Calculated properties

HSE06 predicts that MgHgSe2 (P4/mmm) has a calculated band gap of 0.00 eV.
r2SCAN gives Al7P2N3Sb2 (R3m, no. 160) a density of states within about 0.4 eV of the Fermi level of 0.188 states/eV per atom.
PET-OMAD-S (machine-learned potential) gives TiMo2Al9 (Fmmm, no. 69) a lowest optical phonon at the zone centre (negative if imaginary) of -41.61 cm⁻¹.
When Si (Fd-3m) at ambient pressure is measured, the smallest direct gap is 3.48 eV. HSE06 gives bct Si (I4/mmm, no. 139) (at p = 4 GPa) a calculated smallest direct gap of 0.860 eV.
DD-PBE0 gives TiGeN2O (Cc, no. 9) a calculated band gap of 4.43 eV.
HSE06 predicts that Li2TiN2 (P-3m1, no. 164) has a volume of 8.6 Å³ per atom.
PET-OMat-S (machine-learned potential) gives Ag4SnSb (P4/mmm, no. 123) (remark: without LO-TO splitting) a top optical phonon of 138 cm⁻¹.
r2SCAN gives BaSiF6 (R-3m) (+3% uniaxial strain along [0001]) (remark: without LO-TO splitting) a top optical phonon of 710 cm⁻¹.
Measurements on PbCl2 (Pnma) find a volume of 25.91 Å³/atom (diffraction). r2SCAN predicts that cotunnite (PbCl2) (Pnma, no. 62) has a volume of 26.6 Å³ per atom.
HSE06 predicts that KLa2NbO6 (C2/m) (+3% biaxial strain in the (010) plane, other dimensions held) has a calculated band gap of 5.24 eV.
PET-OMAD-S (machine-learned potential) predicts that La2PdIrIn4 (Amm2) has a volume of 22.7 Å³ per atom.
MS0 gives Ca2ScTaO6 (R-3, no. 148) a calculated band gap of 4.22 eV.
r2SCAN gives CaLu2SbN (P4/mmm, no. 123) a density of 8.364 g/cm³, a mean distance to the nearest neighbour of 2.527 Å, a lattice constant a of 4.614 Å, a lattice constant c of 4.903 Å and a mean distance from the Lu site to its 2 nearest neighbours of 2.307 Å.
AM05 gives Ti3HfC3N (Amm2, no. 38) a density of states within about 0.2 eV of the Fermi level of 0.232 states/eV per atom.
PBEsol+SOC predicts that HfPdAgSn (F-43m, no. 216) has a density of states within about 0.2 eV of the Fermi level of 0.367 states/eV per atom and a mean Fermi velocity of 6.549 10⁵ m/s.
r2SCAN+D3(BJ) gives CsI2 (C2/m) (+2% biaxial strain in the (100) plane) a calculated smallest direct gap of 1.937 eV.
PBEsol predicts that CsK2InCl6 (R3, no. 146) ((0001) in-plane biaxial strain of +2%, no out-of-plane cell relaxation) has a calculated band gap of 3.72 eV.
r2SCAN+D3(BJ) predicts that Ag2HfBr2Cl4 (C2/m, no. 12) has a volume of 26.6 Å³ per atom.
PBEsol gives BaPtO3 (P63mc, no. 186) a static permittivity of 13.5.
r2SCAN predicts that Na2CaCl4 (C2/m, no. 12) has a calculated smallest direct gap of 5.898 eV.
r2SCAN gives LaFe2C2 (I4/mmm, no. 139) (under biaxial strain of +1.5% in the (001) plane) a density of states within about 0.2 eV of the Fermi level of 0.617 states/eV per atom, an energy relative to the unstrained cell of 4.231 meV/atom and a mean in-plane stress, positive in tension of 3.785 GPa.
SCAN gives antiperovskite Sr3SnO (Pm-3m) (+0.8% uniaxial strain along [001]) an energy relative to the unstrained cell of 0.479 meV/atom and a uniaxial stress, positive in tension of 0.691 GPa.
PBEsol gives NiCrF6 (R-3, no. 148) (remark: not the ground state; doubtful) a lattice constant a of 4.925 Å.
r2SCAN+rVV10 gives HfCoGe2 (P4/nmm, no. 129) ((110) in-plane biaxial strain of +4.5%, no out-of-plane cell relaxation) a density of states within about 0.2 eV of the Fermi level of 0.469 states/eV per atom, an energy relative to the unstrained cell of 62.02 meV/atom and a mean in-plane stress, positive in tension of 12.76 GPa.
r2SCAN predicts that orthorhombic CsPbBr3 (+2.4% [100] uniaxial strain, lateral dimensions fixed) has a mean distance to the nearest neighbour of 3.128 Å, a shortest distance from Pb to its first shell of neighbours of 2.870 Å and a longest distance from Pb to its first shell of neighbours of 3.246 Å.
PET-OMAD-S (machine-learned potential) predicts that KNaTeBr2Cl4 (C2, no. 5) has an energy of formation of -1.17 eV per atom.
HSE06 gives RhPtAl2 (I4/mmm, no. 139) a calculated band gap of 0.00 eV.
r2SCAN gives AgBiF4 (P4/mmm, no. 123) a lattice constant a of 3.960 Å, a lattice constant c of 5.806 Å, a density of 7.165 g/cm³ and a mean distance to the nearest neighbour of 2.405 Å.
r2SCAN predicts that NbPt (P4/mmm, no. 123) (in the NbRh lattice) (remark: without LO-TO splitting) has a top optical phonon of 221 cm⁻¹.
MACE-MPA-0 (machine-learned potential) gives TiW2Mo2C5 (P3m1, no. 156) a volume of 10.4 Å³ per atom.
MACE-MPA-0 (machine-learned potential) predicts that K2AcLaO4 (P2/m, no. 10) has a bulk modulus of 58 GPa.
r2SCAN predicts that TiFe4Au (F-43m, no. 216) (remark: doubtful) has a density of 9.652 g/cm³, a mean distance to the nearest neighbour of 2.546 Å, a lattice constant a of 6.856 Å and a mean distance from Fe to its 6 nearest neighbours of 2.424 Å.